{"compound": "PbCl2 (lead dichloride)", "space_group": "Fm-3m", "method": "GW (G0W0@LDA)", "computed smallest direct gap [eV]": 5.543, "lab value": "PbCl2 (orthorhombic, Pnma): band gap 4.86 eV (5 K, from n=1 and n=2 excitons, assumed hydrogenic, exciton series)"}
{"compound": "argutite (germanium oxide)", "system": "Pnnm before geometry optimization", "method": "GW (G0W0@PBE)", "computed smallest direct gap [eV]": 3.613, "lab value": "band gap 4.68 eV (rutile, 10 K, optical absorption)"}
{"compound": "zinc-blende ZnSe", "space_group": "F-43m", "method": "HSE06", "computed smallest direct gap [eV]": 2.522, "lab value": "band gap 2.7 eV (p-type)"}
{"compound": "cubic perovskite potassium tantalum oxide", "system": "biaxial ε∥ = -2%, (001) plane", "method": "GW (G0W0@PBE)", "computed smallest direct gap [eV]": 4.162, "lab value": "unstrained KTaO3 (Pm-3m): smallest direct gap 4.15 eV (295 K, spectroscopic ellipsometry)"}